Computed values

tin ditelluride [P-3m1] by r2SCAN+rVV10 => MFP below which phonons contribute 50% of κ_lat at 300 K (r²SCAN, BTE) 13.2 nm, four-phonon contribution to the total scattering rate of heat-carrying phonons at 300 K (BTE, r2SCAN) 7.0 %
(031)-oriented Sr2Cu5Al5 surface [Amm2] by r2SCAN => surface energy γ 1.1 J/m^2
Rb3TaO4 [Pnma] by HSE06 => cell volume per atom 22 Å3/atom
dirubidium pentafluoroaluminate [P4/mmm] by r2SCAN => cell volume per atom 18 Å3/atom
Sc3Ga5O12 [Ia-3d] by r2SCAN, without spin-orbit coupling, over all directions => average electron effective mass 0.89 m_0
K4GaAl2Si3O12Br [Cc] by r2SCAN => formation energy from the elements -2.8 eV per atom
TiV3 [Fm-3m] by r2SCAN => largest atom-resolved magnetic moment 1.71 μ_B, magnetization 0.17 T, magnitude of the spin polarisation P at the Fermi energy 3 %
Zr3Te [I-4] by r2SCAN, from the Fermi surface => mean plasma frequency 1.36 eV
(401)-oriented YBC surface [C2/m] by r2SCAN => surface energy γ 1.7 J/m^2
AgBi3O6 [P2/m] by HSE06 => calculated band gap 1.5 eV
Nd4InTe3 [I4/mmm] by r2SCAN => ⟨ε_2^inter⟩ (λ = 800–2500 nm) 18.1, volume-normalized absorption cross-section of a small spherical particle in water, averaged over λ = 700–1350 nm 9.2 μm² per μm³, volume-normalized absorption cross-section of a small spherical particle in water, averaged over λ = 400–700 nm 21.4 μm² per μm³
Tl2Cr3Te6 [C2/m] by r2SCAN => shear modulus 15 GPa, elastic modulus (E) 39 GPa
(201)-oriented Mo6Fe11C5 surface [C2/m] by r2SCAN => surface energy γ 2.5 J/m^2
Rb4BaF5 [I4/m] by G0W0 from r2SCAN => reduction in band dispersion at E_F by G₀W₀ corrections to r²SCAN -3 %, G0W0 occupied bandwidth (r2SCAN starting point) 0.78 eV, G0W0 quasiparticle weight at the Fermi level (r2SCAN starting point) 0.471
KCu3Te3 [R-3] by r2SCAN => incompressibility 30 GPa
K3Ta3O6(BO3)2 [P-62m], temperature: 300, mass of: K, mass: 4.0 by Boltzmann equation in r2SCAN, with K's mass set to 4 => average lattice thermal conductivity at 300 K (BTE, r2SCAN) with the atomic mass of one element changed 2.81 W/(m K), largest eigenvalue of κ_lat (r2SCAN, phonon BTE, T = 300 K, one element's mass altered) 5.53 W/(m K), smallest principal component of the lattice thermal conductivity tensor at 300 K from the Boltzmann transport equation with r²SCAN and a modified mass for one element 1.45 W/(m K), κ_L,max/κ_L,min at 300 K (r²SCAN, BTE, mass of one element modified) 3.82, direction-averaged κ_L at 300 K without isotope scattering (r2SCAN phonon BTE, modified atomic mass for one element) 2.82 W/(m K), r²SCAN BTE mode-averaged phonon linewidth normalized by frequency at 300 K with mass substitution on one element 6.80 %
SrCa(CO3)2 [Pmc2_1] by r2SCAN => aa component of the lattice thermal conductivity tensor at 300 K (BTE with r2SCAN force constants) 1.23 W/(m K), lattice thermal conductivity along the b axis at 300 K (BTE, r2SCAN) 1.56 W/(m K), phonon thermal conductivity along the c axis at 300 K from r2SCAN Boltzmann transport calculations 1.61 W/(m K), MFP below which phonons contribute 50% of κ_lat at 300 K (r²SCAN, BTE) 6.6 nm, direction-averaged phonon thermal conductivity of the isotopically pure crystal at 300 K from the Boltzmann transport equation with r2SCAN 1.48 W/(m K), four-phonon contribution to the total scattering rate of heat-carrying phonons at 300 K (BTE, r2SCAN) 30.0 %
Ni2MnTi3(AsO4)6 [R3] by r2SCAN+U (remark: without scattering by spins) => r2SCAN+U phonon thermal conductivity in the a direction at 300 K from Boltzmann transport theory 1.79 W/(m K), lattice thermal conductivity along the b axis at 300 K (BTE, r2SCAN+U) 1.79 W/(m K), c-axis lattice thermal conductivity at 300 K from the Boltzmann transport equation with r2SCAN+U 1.70 W/(m K), maximum directional κ_L at 300 K from the r2SCAN+U phonon Boltzmann transport equation 1.79 W/(m K), directionally averaged isotopically pure lattice thermal conductivity κ_lat at 300 K from the Boltzmann transport equation with r²SCAN+U 1.76 W/(m K)
FeCo7 [Fm-3m] by r2SCAN => largest atom-resolved magnetic moment 2.93 μ_B, magnetization 2.06 T, magnitude of the spin polarisation P at the Fermi energy 59 %, lowest energy among non-FM spin configurations, referenced to FM 161 meV per magnetic atom
(100)-oriented Na5AsS4Br2 surface [Amm2] by r2SCAN+rVV10 (remark: perhaps lowered by a distortion) => surface energy γ 0.3 J/m^2
Fe3Ni6Zn [P2_1/m] by r2SCAN => shear modulus 84 GPa, elastic modulus (E) 220 GPa
YBiO3 [R3c] by r2SCAN => ε_∞ (r2SCAN) 4.72
CsAgZrTe3 [Cmc2_1] by r2SCAN+rVV10 => density ρ 5.92 g/cm3, energy above the convex hull of competing phases 25 meV atom⁻¹, atomization energy per atom 3.86 eV per atom
orthorhombic barium indium oxide by HSE06 => calculated band gap 2.2 eV [measured: optical gap = 2.94 eV (at an unstated temperature, by diffuse reflectance spectroscopy, on a polycrystal)]
TlSrCl3 [Cmcm] by r2SCAN+rVV10 => magnetic moment per atom 0.0 Bohr magnetons per atom
inverse spinel diiron nickel tetraoxide [Imma], u: 5.0, double counting: following, bands: pbesol, kelvin: 600, wavelength: 633 by PBEsol+DMFT at 600 K with U = 5 eV and no U on the anions => calculated paramagnetic-state gap in the dynamical mean-field theory calculation of optical properties 1.6 eV, reflectivity at 633 nm (DMFT) 17 %, DMFT absorption coefficient at 633 nm 2.3 per μm, photon energy at which an insulator's DMFT absorption coefficient reaches 5 μm⁻¹ 2.2 eV, α_sol (200 nm insulator film, DMFT) 35 %
In2SiTe [I-42d] by AMSET without the carriers' screening of phonons (r2SCAN's bands fitted to HSE06's, with spin-orbit coupling) => AMSET hole drift mobility at T = 900 K 44 cm²/Vs, maximum p-type power factor at 900 K from AMSET 32.1 μW/(cm K²), AMSET thermopower at 900 K for 10¹⁹ cm⁻³ hole doping 411 uV/K, ZT_max (p-type, T = 900 K, κ_ph assumed) 1.29, hole mobility μ_h at 900 K along the second-highest-mobility axis (AMSET) 46 cm²/Vs, intrinsic hole–polar-phonon scattering rate at 900 K 73.1 per ps
silicon(IV) oxide [I-42d] by r2SCAN => cell volume per atom 15 Å3/atom [measured: SiO2 (P3221): volume = 12.58 Å³/atom (298 K, diffraction)]
CaCd2Te3 [Cc] by ensemble Monte Carlo (on r2SCAN's valleys corrected by HSE06) => mean electron velocity over the first 50 nm of travel (E = 100 kV/cm) 2.32 10⁷ cm/s, electron drift velocity v_d at E = 100 kV/cm 0.62 10⁷ cm/s
AuTl2Bi [Cmcm] by vdW-DF-cx => density ρ 12.13 g/cm3, energy above the convex hull of competing phases 42 meV atom⁻¹, density of states at the Fermi energy 0.39 per eV per atom
(011)-oriented Mn3Zn11 surface [Immm] by r2SCAN (remark: perhaps lowered by a distortion) => surface energy γ 1.1 J/m^2
chalcopyrite copper aluminium disulphide by r2SCAN+rVV10 => density ρ 3.54 g/cm3, energy above the convex hull of competing phases -54 meV atom⁻¹, atomization energy per atom 4.47 eV per atom [measured: density = 3.47 g/cm³ (chalcopyrite)]